Computed values

Task: estimate the r²SCAN result for orthorhombic PbNa2Sb2 (space group Ibam, no. 72).
Answer: density 4.737 g/cm3, average nearest-neighbour interatomic distance 3.001 Å, a-axis length 7.831 Å, lattice parameter b 11.97 Å, lattice parameter c 7.430 Å and mean bond length between the Na site and its 8 nearest neighbours 3.547 Å

Q: What does r²SCAN give for anatase-type tin dioxide (space group I41/amd, no. 141)?
A: The density is 6.134 g/cm3, the average nearest-neighbour interatomic distance is 2.055 Å, the a-axis length is 3.999 Å, the lattice parameter c is 10.20 Å and the mean bond length between the Sn site and its 5 nearest neighbours is 2.059 Å.
Measurements on SnO2 (tetragonal, P42/mnm) find a density of 6950 kg/m³, or 6.95 g/cm³ (293 K).

Q: What does PBEsol give for tetragonal GaZn2EuSi (space group I4mm, no. 107)?
A: The density is 7.064 g/cm3, the average nearest-neighbour interatomic distance is 2.591 Å, the a-axis length is 4.125 Å, the lattice parameter c is 10.52 Å and the mean bond length between the Eu site and its 16 nearest neighbours is 3.249 Å.

Q: What does r²SCAN give for orthorhombic Al2GaBSb4 (space group Pmm2, no. 25)?
A: The density is 4.913 g/cm3, the average nearest-neighbour interatomic distance is 2.487 Å, the a-axis length is 4.178 Å, the lattice parameter b is 8.401 Å, the lattice parameter c is 5.986 Å and the average Sb-site bond length (first coordination sphere) is 2.532 Å.

Q: What does r²SCAN give for Hf3NbTa4Ge4 (space group Amm2)?
A: The density is 12.64 g/cm3, the average nearest-neighbour interatomic distance is 2.732 Å, the a-axis length is 5.430 Å, the lattice parameter b is 5.430 Å, the lattice parameter c is 14.63 Å and the mean bond length at the Hf site for 5-fold coordination is 2.770 Å.

Q: What does PBEsol give for cubic Na8SeS3 (space group Pm-3m, no. 221)?
A: The density is 2.113 g/cm3, the average nearest-neighbour interatomic distance is 2.832 Å, the a-axis length is 6.559 Å, the mean bond length at the S site for 8-fold coordination is 2.827 Å and the mean bond length at the Se site for 8-fold coordination is 2.881 Å.

Q: What does r²SCAN give for full-Heusler AuBa2Sb (+4.5% biaxial strain in the (001) plane)?
A: The density is 6.512 g/cm3, the average nearest-neighbour interatomic distance is 3.666 Å, the shortest Ba nearest-neighbour distance is 3.666 Å, the longest Ba–neighbour distance in the first coordination sphere is 3.666 Å and the strain along the (001) plane normal is -1.844 %.

Task: estimate the r²SCAN result for Na2TeBr3Cl3 (space group Cm).
Answer: density 3.096 g/cm3, average nearest-neighbour interatomic distance 2.651 Å, a-axis length 10.53 Å, lattice parameter b 8.954 Å, lattice parameter c 7.245 Å and angle between the a and c axes of the conventional cell 125.3 °

Q: What does r²SCAN give for CdSnS2 (space group P4/mmm)?
A: The density is 5.509 g/cm3, the average nearest-neighbour interatomic distance is 2.809 Å, the a-axis length is 3.980 Å, the lattice parameter c is 5.618 Å and the mean bond length between the Sn site and its 6 nearest neighbours is 2.812 Å.

Q: What does r²SCAN give for InGa2 (space group Fd-3m)?
A: The density is 6.692 g/cm3, the average nearest-neighbour interatomic distance is 2.977 Å, the a-axis length is 7.962 Å and the mean bond length between the In site and its 16 nearest neighbours is 3.337 Å.

Task: estimate the r²SCAN result for monoclinic AcK2SbS4 (space group P2/m, no. 10).
Answer: density 4.010 g/cm3, average nearest-neighbour interatomic distance 2.948 Å, a-axis length 7.348 Å, lattice parameter b 4.252 Å, lattice parameter c 7.756 Å and angle between the a and c axes of the conventional cell 108.4 °

Q: What does r²SCAN give for monoclinic SiGe5P8 (space group Cc, no. 9)?
A: The density is 3.469 g/cm3, the average nearest-neighbour interatomic distance is 2.298 Å, the a-axis length is 9.915 Å, the lattice parameter b is 17.14 Å, the lattice parameter c is 7.200 Å and the angle between the a and c axes of the conventional cell is 90.51 °.

Task: estimate the r²SCAN result for Hf2CoPtGe2 (space group P3m1).
Answer: density 12.66 g/cm3, average nearest-neighbour interatomic distance 2.550 Å, a-axis length 4.150 Å, lattice parameter c 6.650 Å and mean bond length between the Pt site and its 7 nearest neighbours 2.635 Å

Task: estimate the r²SCAN result for tetragonal SnInCuS4 (space group I-4, no. 82).
Answer: density 4.247 g/cm3, average nearest-neighbour interatomic distance 2.350 Å, a-axis length 5.535 Å, lattice parameter c 10.86 Å and mean bond length between the Sn site and its 4 nearest neighbours 2.425 Å
Experiment gives SnInCuS4 (cubic, Fd-3m) a density of 4.906 g/cm³ (calculated from X-ray cell). Experiment gives SnInCuS4 (I-4) a = 5.511, c = 11.13 Å (nanostructure, powder XRD).

Q: What does r²SCAN give for trigonal ScKTe2 (space group P-3m1, no. 164)?
A: The density is 4.274 g/cm3, the average nearest-neighbour interatomic distance is 3.106 Å, the a-axis length is 4.290 Å, the lattice parameter c is 8.268 Å and the mean bond length between the K site and its 6 nearest neighbours is 3.519 Å.

Task: estimate the r²SCAN result for orthorhombic AlZnTi (space group Immm, no. 71).
Answer: density 5.070 g/cm3, average nearest-neighbour interatomic distance 2.573 Å, a-axis length 4.252 Å, lattice parameter b 5.829 Å, lattice parameter c 7.412 Å and mean bond length between the Zn site and its 11 nearest neighbours 2.759 Å